First-principles data

formula; space group; system; experimental value; method; remark; result
cubic InNb3; Pm-3n; -; volume 18.64 Å³/atom (diffraction); DFT (PBEsol); -; average volume per atom 18.2 Å³ per atom
rhombohedral aluminium fluoride; -; -; volume 10.90 Å³/atom (diffraction); PET-OMat-S (machine-learned potential); -; average volume per atom 11.6 Å³ per atom
tetragonal LiPN2; I-42d; P = 15 GPa; -; r2SCAN meta-GGA; -; directionally averaged hole effective mass (harmonic mean) 1.230 mₑ
rock-salt potassium fluoride; -; -; band gap 10.8 eV (rock salt, mostly low-temperature values); r2SCAN+rVV10; -; theoretical E_g 6.92 eV
B3 beryllium sulphide; -; uniaxial strain ε = -1.5% along [111]; -; DFT (PBEsol); without LO-TO splitting; top zone-centre optical mode 596 cm^-1
cubic Li3Sb (lithium antimonide); Fm-3m; [001], [110] shear strain component = +1.8%; -; r2SCAN meta-GGA; -; "directionally averaged hole effective mass (harmonic mean) 0.298 mₑ; strain energy E_s 0.964 meV per atom; stress in shear 0.954 GPa"
CoCuIn2; Fm-3m; -; -; PET-OMat-S (machine-learned potential); -; "isotropic shear modulus μ (Hill approximation) 26.20 GPa; modulus of elasticity (Hill average) 72.37 GPa; elastic constant C11 114.3 GPa; elastic constant C12 94.86 GPa; elastic constant C44 49.62 GPa; ν_H 0.381"
zinc-blende AlAs; F-43m; -; band gap 2.16 eV (approximate); r2SCAN meta-GGA; -; theoretical E_g 1.82 eV
half-Heusler SnCoTa; -; -; -; DFT-LDA; -; formation energy per atom -0.37 eV atom⁻¹
B2 MnV; -; -; -; DFT (PBEsol); -; bulk modulus B 266 GPa
trigonal Ti2ZrN3; P-3m1; -; -; r2SCAN meta-GGA; -; "phonon-induced electrical resistivity parallel to the basal plane at 300 K 21.26 μΩ·cm; c-axis ρ_e-ph at 300 K 18.44 μΩ·cm; EPC constant λ 0.749; average distance an electron travels between collisions at 300 K 3.940 nm"
B3 beryllium telluride; -; (001) biaxial strain, ε = -1.6%; -; LAK; -; average volume per atom 22.9 Å³ per atom
BN; F-43m; +2.4% uniaxial strain along [110]; unstrained BN (cubic, F-43m): band gap 6.4 eV; TPSS; -; theoretical E_g 4.10 eV
trigonal NiIrRu2; P3m1; -; -; DFT (PBEsol); without LO-TO splitting; top zone-centre optical mode 276 cm^-1
B3 aluminium phosphide; -; -; -; PBEsol+D3(BJ); -; average volume per atom 20.3 Å³ per atom
wurtzite cadmium sulphide; -; P = 4 GPa; CdS (P63mc) at ambient pressure: volume 25.12 Å³/atom (diffraction); DFT (PBEsol); -; average volume per atom 23.4 Å³ per atom
rock-salt cesium fluoride; -; -; volume 27.11 Å³/atom (diffraction); DFT (PBE); -; average volume per atom 28.5 Å³ per atom
monoclinic ordered Ba1.5Sr0.5NBr; Pm; -; -; DFT (PBEsol); -; bulk modulus B 44 GPa
cubic ordered SnSb0.25As0.75; Pm-3m; -; -; DFT (PBEsol); -; "mass density 6.914 g/cm³; average nearest-neighbour interatomic distance 2.911 Å; unit cell dimension a 5.821 Å; mean interatomic distance between arsenic and its 6 nearest neighbouring atoms 2.911 Å; mean interatomic distance between antimony and its 6 nearest neighbouring atoms 2.911 Å"
D022 vanadium trialuminide; -; -; -; r2SCAN meta-GGA; -; average volume per atom 14.4 Å³ per atom
ZnLa; Pm-3m; -; a = 3.759 Å (CsCl type, 298 K); DFT (PBEsol); -; "mass density 6.736 g/cm³; average nearest-neighbour interatomic distance 3.198 Å; unit cell dimension a 3.693 Å; Zn-site bond length averaged over the 8 nearest neighbours 3.198 Å"
cubic perovskite caesium cadmium bromide; -; -; -; DFT (PBEsol); -; bulk modulus B 30 GPa
α-tin; Fd-3m; (110) biaxial strain, ε = -0.8%; unstrained Sn (Fd-3m): volume 34.19 Å³/atom (diffraction); PET-OMat-S (machine-learned potential); -; average volume per atom 36.4 Å³ per atom
cubic Ta (tantalum metal); Im-3m; (001) biaxial strain, ε = +0.5%; -; DFT (PBE); -; "ρλ figure of merit for basal-plane transport 4.356 10⁻¹⁶ Ω m²; bulk resistivity × MFP, c direction 4.238 10⁻¹⁶ Ω m²; strain energy E_s 0.523 meV per atom; direction-averaged in-plane stress σ_ip (positive for tension) 1.023 GPa"